First-principles data

formula, symmetry, system, method, remark, result, measured
NbCsNa2O4, #121, -, LDA, -, volume 16.8 Å³ per atom, -
ThCr2Si2-type Co2LaP2, #139, at 6 GPa, PBEsol, without LO-TO splitting, highest zone-center phonon 401 cm⁻¹, "Co2LaP2 (I4/mmm) at ambient pressure: highest zone-centre phonon = 347.6 cm⁻¹ (single crystal, Raman)"
AgHfZn4, P6/mmm, on the lattice of MgHfZn4, HSE06, -, calculated band gap 0.00 eV, -
BiZnS2Cl, #12, -, PBEsol, without LO-TO splitting, highest zone-center phonon 335 cm⁻¹, -
SrNiCu2, R3m, -, PET-OMat-S (machine-learned potential), -, shear modulus (Hill average) 26.36 GPa; Young's modulus (Hill average) 68.93 GPa; elastic constant C11 140.6 GPa; elastic constant C12 57.37 GPa; elastic constant C13 21.20 GPa; elastic constant C33 86.00 GPa, -
Hf3Si3N8, #166, -, PBEsol, -, static dielectric constant 24.2, -
GaSc2YN4, #160, -, PBEsol, -, hole mass (harmonic mean over directions) 0.655 m_e; shear modulus (Hill average) 102.2 GPa; Young's modulus (Hill average) 261.9 GPa; elastic constant C11 369.3 GPa; elastic constant C12 132.4 GPa, -
AlCa3, #221, -, LDA, -, mean Fermi velocity 2.171 10⁵ m/s; shear modulus (Hill average) 10.05 GPa; Young's modulus (Hill average) 26.87 GPa; Poisson's ratio (Hill average) 0.336, -